Computed values

MgNiO2 in Pmmm
functional: N12
largest on-site spin moment: 1.208 Bohr magnetons

MnS2 in R-3m, +3.6% biaxial (0001) strain at constant perpendicular cell length
functional: r²SCAN+rVV10
largest on-site spin moment: 3.251 Bohr magnetons
strain energy Es: 23.67 meV atom⁻¹
average in-plane stress (tensile positive): 4.807 GPa
measured: unstrained MnS2 (pyrite, Pa-3): ordered moment 5 μB (for Mn)

Mn3HgS3Te in Pmm2, on the lattice of Mg3HgS3Te
functional: r2SCAN meta-GGA
largest on-site spin moment: 4.506 Bohr magnetons

CuMoO4-III in P-1, -4.5% biaxial strain in the (010) plane
functional: r2SCAN meta-GGA
remark: not the ground state; doubtful: two programs disagree under PBEsol
largest on-site spin moment: 0.684 Bohr magnetons
strain energy Es: 31.38 meV atom⁻¹

CuSiSO2 in Pmc21, at p = 2 GPa
functional: rVV10
remark: doubtful: the k-mesh, or the interpolation on it, may be too coarse
largest on-site spin moment: 0.231 Bohr magnetons

ReWSe2Te2 in P3m1
functional: HISS
largest on-site spin moment: 1.001 Bohr magnetons

Pb2VO4 in I4/mmm, in the Ba2VO4 lattice
functional: r²SCAN+rVV10
largest on-site spin moment: 0.852 Bohr magnetons

Li3CeBi2 in P-3m1, (10-10) in-plane biaxial strain of +0.75%
functional: r2SCAN meta-GGA
largest on-site spin moment: 1.058 Bohr magnetons
strain energy Es: 0.707 meV atom⁻¹
average in-plane stress (tensile positive): 0.616 GPa

hexagonal Gd2O3 in P-3m1, under +1.12% shear between [1-100] and [0001]
functional: DD-r²SCANH
largest on-site spin moment: 6.936 Bohr magnetons

CaV2O4 in Fd-3m
functional: WC
largest on-site spin moment: 1.513 Bohr magnetons
measured: CaV2O4 (antiferromagnetic low-temperature phase, P21/c): ordered moment 1.06 μB (for V, neutron powder diffraction)

ZnMn3Te4 in R3m
functional: DFT-LDA
remark: not the ground state
largest on-site spin moment: 4.212 Bohr magnetons

Ba2CuNiO4 in C2/m, -2% biaxial strain in the (001) plane
functional: LDA+U
largest on-site spin moment: 0.577 Bohr magnetons

VF2Cl2 in P2/c, at p = 1.5 GPa
functional: r2SCAN meta-GGA
largest on-site spin moment: 0.837 Bohr magnetons

Fr2MnCl6 in Fm-3m
functional: LAK
largest on-site spin moment: 3.109 Bohr magnetons

NaBaAgVSe4 in I-4
functional: HSE06 hybrid DFT
largest on-site spin moment: 1.105 Bohr magnetons

ZnMn2SnO6 in R3
functional: B1WC
largest on-site spin moment: 4.434 Bohr magnetons

Ni2Ag3 in R-3m
functional: r²SCAN+rVV10
remark: doubtful
largest on-site spin moment: 0.576 Bohr magnetons

Fr2MoAgCl6 in Fm-3m
functional: HSE06 hybrid DFT
largest on-site spin moment: 2.323 Bohr magnetons

Rb4IrO4 in C2/m, in the Cs4IrO4 lattice
functional: vdW-DF-C09
largest on-site spin moment: 1.559 Bohr magnetons

MnGa2SO3 in P1
functional: DFT (PBEsol)
remark: not the ground state; doubtful: two programs disagree under PBEsol
largest on-site spin moment: 4.037 Bohr magnetons

Ba2Cu2CoO2S2 in I4/mmm, at p = 9 GPa
functional: HSE06 hybrid DFT
largest on-site spin moment: 2.405 Bohr magnetons
measured: Ba2Cu2CoO2S2 (I4/mmm) at ambient pressure: ordered moment 4.5 μB (for Co, 5 K, powder neutron diffraction)

NiV2O6 in C2/m
functional: DFT (PBEsol)
largest on-site spin moment: 1.461 Bohr magnetons

NiSnF6 in R-3, -2% [0001] uniaxial strain
functional: r2SCAN meta-GGA
largest on-site spin moment: 1.772 Bohr magnetons
strain energy Es: 0.991 meV atom⁻¹
axial stress under uniaxial loading (tensile positive): -1.197 GPa

Ag2AuCoO4 in Pm
functional: HSE06 hybrid DFT
largest on-site spin moment: 1.797 Bohr magnetons

ScFeB2O6 in R-3
functional: mTASK
remark: not the ground state
largest on-site spin moment: 4.349 Bohr magnetons

NiPSe3 in C2/m, +3.6% biaxial strain in the (001) plane, other dimensions held
functional: HSE12s
remark: not the ground state
largest on-site spin moment: 1.663 Bohr magnetons

SrTiF5 in C2/c, at p = 6 GPa
functional: AM05
largest on-site spin moment: 0.904 Bohr magnetons

FeAuF6 in R-3
functional: PBE0
largest on-site spin moment: 4.261 Bohr magnetons

CsOsF6 in R-3m, under +3.6% shear between [1-100] and [11-20]
functional: PBEsol+SOC
largest on-site spin moment: 2.024 Bohr magnetons
magnitude of the largest atomic orbital magnetic moment: 0.146 Bohr magnetons

MgBeCu2F8 in P-1
functional: BEEF-vdW
largest on-site spin moment: 0.741 Bohr magnetons

K2FeGeTe4 in I-42m
functional: DFT-LDA
largest on-site spin moment: 2.975 Bohr magnetons

Ti6WO12 in R-3
functional: PBEsol+U
largest on-site spin moment: 1.580 Bohr magnetons